Simulation summary

Within SevenNet-0 (machine-learned potential), Hf3Co3GeSi2 (P-62m, #189) is found to have a K0 of 167 GPa.
When GaPO4 (P3121) is measured, the band gap is 7.1 eV. Within DFT-PBEsol, α-gallium orthophosphate (P3_121, #152) is found to have a calculated energy band gap of 4.58 eV.
Within DFT (r2SCAN), cubic lanthanum aluminum oxide (Pm-3m, #221) (+0.8% uniaxial deformation along [111]) is found to have a ΔE vs. the undeformed cell of 0.802 meV per atom and a σ (uniaxial, tension positive) of 3.171 GPa.
Within DFT-PBE, TiReB (Fmmm, #69) is found to have a ΔHf of -0.60 eV per atom.
A free-standing 2D crystal of aluminum nitride (uniaxial strain of +0.8% parallel to the shortest primitive vector) was studied in PBE0@PBE, where its calculated lowest direct band-gap energy E_dir equals 5.556 eV.
Within DFT-PBEsol, MnFeCo3Ni3 (R-3m) (+1.5% biaxial strain in the (0001) plane, other dimensions held) is found to have a net magnetization of 1.45 μB/atom.
SnPbZrTiO6 (Imm2) (-1.2% biaxial strain in the (001) plane) was studied in DFT (r2SCAN) (remark: doubtful), where its CBM effective mass equals 1.09 m_e.
As measured, BN (hexagonal layered, P63/mmc) has a smallest direct gap of 6.36 eV (film, 300 K, photocurrent excitation spectroscopy). Within B3LYP, r-BN (R3m) is found to have a calculated lowest direct band-gap energy E_dir of 6.436 eV.
Within DFT (LDA), ScZnInO4 (R3m) (remark: doubtful: it includes the strain energy of another functional's geometry) is found to have a ΔHf of -2.45 eV per atom.
Within DFT-PBEsol, Ag2AuSn (F-43m) is found to have a ΔHf of -0.06 eV per atom.
ZnIn2SiO6 (P-6m2, #187) was studied in PBE+D3(BJ), where its ΔHf equals -1.71 eV per atom.
Experiment gives NiBr2 (CdCl2 type, R-3m) at ambient pressure an ordered moment of 2 μB (for Ni). NiBr2 (R-3m) (at 3 GPa) was studied in DFT (LDA), where its largest atomic spin magnetic moment equals 1.286 μ_B.